Computed values

ZnSe (zinc selenide) (R3m) was studied in HSE06, where its computed bandgap equals 2.5 eV. Experiment gives ZnSe (cubic, F-43m) a band gap of 2.67 eV (300 K).
Mo2InC (P63/mmc) was studied in AM05, where its computed bandgap equals 0.0 eV.
Within LDA, ordered In0.5Ga0.5Bi (C2/m) ((001) in-plane biaxial strain of +0.8%) is found to have a computed bandgap of 0.0 eV.
Within DD-PBE0, C5H7N11O6 (P-1) (under 2 GPa pressure) is found to have a computed bandgap of 4.4 eV.
Cu4As6N12O (I-43m) was studied in HSE06, where its computed bandgap equals 0.0 eV.
HfNi2Si2 (I4/mmm) (+1% strain applied along the [110] axis) was studied in sX-LDA, where its computed bandgap equals 0.0 eV.
Within mBEEF, ordered MgSe0.5S0.5 (P-4m2) (-1% strain applied along the [100] axis) is found to have a computed bandgap of 3.9 eV.
Within PBE0, Be3ZnS3Te (Pm) is found to have a computed bandgap of 2.7 eV.
HfMgTi2P2 (I4mm) was studied in PBEsol, where its computed bandgap equals 0.0 eV.
Within GW (G0W0 from HSE06), C18H10Cl2O2S2 (P-1) (under 1 GPa pressure) is found to have a computed bandgap of 3.2 eV. In experiments on C18H10Cl2O2S2 (P-1) at ambient pressure, the optical gap is 2.08 eV (295 K, optical spectroscopy).
Within evGW0@PBEsol, Mg4Nb2Se9 (P63/m) is found to have a computed bandgap of 2.1 eV.
Within LDA, MgSc2S4 (magnesium scandium sulfide) (R-3m) (applied [11-20]–[1-100] shear of +3.6%) is found to have a computed bandgap of 1.6 eV. Measurements on unstrained MgSc2S4 (Fd-3m) find a band gap of 3.0 eV (powder, 300 K, optical).
MgGaSbS (R3m) was studied in HSE06, where its computed bandgap equals 1.5 eV.
ordered Ta0.125Nb0.875 (Immm) was studied in HISS, where its computed bandgap equals 0.0 eV.
Ag2CuSn2 (I4mm) was studied in r²SCAN+rVV10, where its computed bandgap equals 0.0 eV.
Within MS-PBEl, CdZr3C2 (P63/mmc) is found to have a computed bandgap of 0.0 eV.
Within HSE06, Lu2Fe2O3Se2 (I4/mmm) (remark: doubtful) is found to have a computed bandgap of 0.8 eV.
Within HSE06, TiAl4 (I4/m) is found to have a computed bandgap of 0.0 eV.
Within HSE06, HfPt3Si4 (Pm) is found to have a computed bandgap of 0.0 eV.
Ga2BPAs2 (Imm2) ((001) in-plane biaxial strain of +2%) was studied in GW (G0W0 from r²SCAN), where its computed bandgap equals 1.0 eV.
1T-TiSeS was studied in rev-vdW-DF2, where its computed bandgap equals 0.0 eV.
Within HSE06, Ge5Si4C (Imm2) ((001) in-plane biaxial strain of +3%) (remark: doubtful) is found to have a computed bandgap of 0.3 eV.
Within HSE06, In3GaAl2As6 (Cm) (+2.4% biaxial strain in the (001) plane) is found to have a computed bandgap of 0.9 eV.
Within HSE06, Sn2Te3 (R-3m) (at the lattice parameters of Pt2Te3) is found to have a computed bandgap of 0.0 eV.
WAlSe4 (C2/m) was studied in LDA, where its computed bandgap equals 0.0 eV.
Within SOGGA, Fe7TlN2 (P4/mmm) is found to have a computed bandgap of 0.0 eV.
Within r²SCAN+rVV10, As2S2Te (I4/mmm) is found to have a computed bandgap of 0.0 eV.
Within rev-vdW-DF2, Ga2B2N3As (R3m) is found to have a computed bandgap of 0.0 eV.
Within LDA, MnCu2Sb (Fm-3m) is found to have a computed bandgap of 0.0 eV.
Within LDA, Fe2B (I4/mcm) is found to have a computed bandgap of 0.0 eV. Experimentally, it has a band gap of 0 eV (a metal, no gap).
Li2ThBi2 (P-3m1) (at 2 GPa) was studied in HSE06, where its computed bandgap equals 0.6 eV.
Within HSE06, InAl5PSb5 (P3m1) is found to have a computed bandgap of 0.4 eV.